{"formula": "SrSnBr6", "sg": "#225", "xc": "DFT-LDA", "volume per atom [Å^3/atom]": 42.1}
{"formula": "RuGa2", "sg": "#70", "xc": "r2SCAN meta-GGA", "volume per atom [Å^3/atom]": 14.0}
{"formula": "InAl5As3P3", "sg": "#156", "case": "-3% biaxial strain in the (0001) plane", "xc": "PET-OMAD-S (machine-learned potential)", "volume per atom [Å^3/atom]": 21.5}
{"formula": "ZrAl2Si2", "sg": "#164", "xc": "DFT-LDA", "volume per atom [Å^3/atom]": 17.6}
{"formula": "CsCl-type NiMn", "case": "+1.5% uniaxial strain along [111]", "xc": "DFT (PBEsol)", "volume per atom [Å^3/atom]": 11.9, "experiment": "unstrained NiMn (Pm-3m): volume = 13.23 Å³/atom (diffraction)"}
{"formula": "ordered BeCdSe0.5Te1.5", "sg": "#42", "xc": "DFT (PBEsol)", "volume per atom [Å^3/atom]": 26.2}
{"formula": "Ti2Fe", "sg": "#63", "xc": "DFT (PBEsol)", "volume per atom [Å^3/atom]": 13.7}
{"formula": "ordered Al0.5Ga0.5PTe3Se", "sg": "#1", "xc": "r2SCANh", "volume per atom [Å^3/atom]": 32.3}
{"formula": "Zr2VB4", "sg": "#71", "xc": "HSE06 hybrid DFT", "volume per atom [Å^3/atom]": 10.9}
{"formula": "Ca2Y4SO7", "sg": "#160", "xc": "SevenNet-0 (machine-learned potential)", "volume per atom [Å^3/atom]": 17.1}
{"formula": "K2NaOBr", "sg": "#123", "xc": "GAM", "volume per atom [Å^3/atom]": 26.6}
{"formula": "LaPtCuGa", "sg": "R3m", "xc": "HSE06 hybrid DFT", "volume per atom [Å^3/atom]": 20.7}
{"formula": "ordered Zn0.5Cd0.5O", "sg": "#187", "xc": "DFT (PBEsol)", "volume per atom [Å^3/atom]": 13.4}
{"formula": "SrAg2GaGe", "sg": "I4mm", "xc": "HISS", "volume per atom [Å^3/atom]": 21.9}
{"formula": "Ga2Te3", "sg": "#12", "xc": "DFT-LDA", "volume per atom [Å^3/atom]": 29.1}
{"formula": "Mo2GaC", "sg": "#160", "xc": "SevenNet-0 (machine-learned potential)", "volume per atom [Å^3/atom]": 13.6}
{"formula": "LiLa2NbO6", "sg": "P21/c", "case": "+1% biaxial strain in the (001) plane", "xc": "r2SCAN meta-GGA", "volume per atom [Å^3/atom]": 13.0}
{"formula": "Mo2PtNi", "sg": "#139", "xc": "DFT (PBEsol)", "volume per atom [Å^3/atom]": 13.9}
{"formula": "Sc3RuLi2", "sg": "P4/mmm", "xc": "PET-OMat-S (machine-learned potential)", "volume per atom [Å^3/atom]": 20.5}
{"formula": "KLuS2", "sg": "#164", "xc": "r2SCAN+D3(BJ)", "volume per atom [Å^3/atom]": 24.5, "experiment": "KLuS2 (R-3m): volume = 24.61 Å³/atom (301 K, diffraction)"}
{"formula": "RbLiSnCl6", "sg": "#149", "case": "at 2 GPa", "xc": "r2SCAN meta-GGA", "volume per atom [Å^3/atom]": 27.1}
{"formula": "IrPt4", "sg": "#87", "xc": "MACE-MPA-0 (machine-learned potential)", "volume per atom [Å^3/atom]": 15.3}
{"formula": "ordered Mg0.75Cd0.25Te0.25S0.75", "sg": "#160", "xc": "SCAN+rVV10", "volume per atom [Å^3/atom]": 25.3}
{"formula": "In4Sb2S3", "sg": "#164", "xc": "r2SCAN+D3(BJ)", "volume per atom [Å^3/atom]": 24.8}
{"formula": "La2InNiB2N2", "sg": "P-4m2", "xc": "MS0", "volume per atom [Å^3/atom]": 14.4}
{"formula": "ordered CsPbCl2.5Br0.5", "sg": "#38", "xc": "PET-OMat-S (machine-learned potential)", "volume per atom [Å^3/atom]": 37.8}
{"formula": "GaBiO4", "sg": "#65", "xc": "r2SCAN meta-GGA", "volume per atom [Å^3/atom]": 11.8}
{"formula": "WMoIrRu", "sg": "#47", "xc": "r2SCAN meta-GGA", "volume per atom [Å^3/atom]": 14.7}
{"formula": "ordered Hg0.8Cd0.2S", "sg": "#119", "xc": "r2SCAN meta-GGA", "volume per atom [Å^3/atom]": 25.9}
{"formula": "H2I3", "sg": "Fdd2", "xc": "r2SCAN+D3(BJ)", "volume per atom [Å^3/atom]": 29.9}
{"formula": "MgZn5S3Te3", "sg": "#156", "xc": "DFT (PBEsol)", "volume per atom [Å^3/atom]": 24.1}
{"formula": "TiHfPtSe6", "sg": "#149", "xc": "DFT-LDA", "volume per atom [Å^3/atom]": 21.7}